Calculated properties

Crystal, Space group, Case, Functional, Remark, Result, experiment
monoclinic VSnSe4 (vanadium tin selenide), No. 10, "ultrathin sheet, 1-layer-thick film", PBE+D3(BJ), -, work function φ 5.42 eV, -
Ti6TaVC4, Cm, -, PBE, -, mean density of states in a window of roughly ±0.4 eV centred on EF 0.657 states/eV per atom, -
rhombohedral NbWS4 (niobium tungsten sulfide), No. 160, "Ta_Nb, site fraction 1/4", PBE+D3(BJ), -, ΔE_sub 0.00 eV, -
rhombohedral Ge7Si3, No. 160, "V_Ge^0 (site 7 of 7), 30-atom supercell", PBE, -, mean outward displacement of first-shell atoms from the defect site -0.330 Å; largest host-atom relaxation distance 0.443 Å, -
orthorhombic InAlP2 (indium aluminum phosphide), No. 26, "(010) surface, 6.9 Å slab", PBEsol, -, ionization energy 5.45 eV, -
monoclinic Cd4SeTe3, No. 8, "(010) surface, 11.5 Å slab", PBE, -, specific surface energy 0.17 J m⁻², -
monoclinic Si6Ge3CSn2, No. 8, -, rSCAN, doubtful: it includes the strain energy of another functional's geometry, heat of formation 0.28 eV atom⁻¹, -
rhombohedral GaIn3O6 (gallium indium oxide), No. 146, -, vdW-DF-cx, -, heat of formation -1.76 eV atom⁻¹, -
hexagonal In2MnFeO6 (indium manganese iron oxide), No. 187, -, r2SCAN, not the ground state, mean density of states in a window of roughly ±0.4 eV centred on EF 0.079 states/eV per atom; spin polarization near the Fermi level -31.59 %; highest spin magnetic moment among all atomic sites 3.818 μB, -
β-GaSe, P63/mmc, "sheet, 1 layer", r²SCAN+D3(BJ), -, electron affinity χ 3.50 eV, GaSe (phase not stated): electron affinity = 3.35 eV
cubic Cs2NaScI6 (cesium sodium scandium iodide), No. 225, -, PBEsol, -, length of lattice vector a 11.85 Å; density 4.367 g/cm^3; average nearest-neighbor distance 3.142 Å; separation of the closest pair of atoms 2.851 Å, "a = 11.917 Å (single crystal, 298 K, single-crystal X-ray diffraction)"
orthorhombic InGaAlSb3 (indium gallium aluminum antimonide), No. 44, -, LDA, doubtful: it includes the strain energy of another functional's geometry, heat of formation -0.11 eV atom⁻¹, -
rhombohedral TaSiC2, No. 160, "V_C^0 (next to 3 Si and 1 Ta), 28-atom supercell", PW91, -, mean density of states in a window of roughly ±0.4 eV centred on EF 0.350 states/eV per atom, -
TiO2, P6222, "(11-20) surface, 12.4 Å film", PBEsol, -, calculated smallest direct gap 3.234 eV, "bulk TiO2 (anatase, I41/amd): smallest direct gap = 3.5 eV"
cubic Ta4GeC3, No. 215, "V_C^0, supercell size: 64 atoms, reference: pure elements", r2SCAN, -, E_form 2.24 eV, -
AlPS3, -, ultrathin sheet, RPBE, doubtful, mean density of states in a window of roughly ±0.4 eV centred on EF 0.431 states/eV per atom, -
rhombohedral KLiTa2O6 (potassium lithium tantalum oxide), No. 146, "V_Ta^0 (site 1 of 2), supercell size: 30 atoms, reference: pure elements", PBEsol, -, E_form 16.74 eV, -
In2GaAlSb4, I-42m, -, PET-MAD-S 1.6 (machine-learned potential), -, heat of formation -0.23 eV atom⁻¹, -
C40 tantalum disilicide, No. 180, -, r2SCAN, -, mean density of states in a window of roughly ±0.2 eV centred on EF 0.316 states/eV per atom, -
BiSbSeTe2, -, "Sn_Sb in a sheet, site fraction 1/4", PBEsol, doubtful, net μ_spin per cell 0.332 μB; highest spin magnetic moment among all atomic sites 0.042 μB, -
orthorhombic aluminum oxide chloride, No. 59, "ultrathin sheet, 1-layer-thick film", PET-OMAD-S+D3(BJ) (machine-learned potential), -, energy of cleavage 0.30 J m⁻², -
trigonal CdZn5O6 (cadmium zinc oxide), No. 156, -, PBEsol, -, length of lattice vector a 3.268 Å; cell parameter along the c axis 16.10 Å, -
rocksalt barium monoxide, No. 225, "(001) surface, 13.7 Å slab", rigid-ion Morse (force field), -, specific surface energy 0.58 J m⁻², -
hexagonal close-packed ruthenium metal, -, "(10-10) surface, 11.6 Å slab", r2SCAN, -, calculated bandgap energy 0.00 eV, "bulk Ru (hexagonal, P63/mmc): band gap = 0 eV (a metal, no gap)"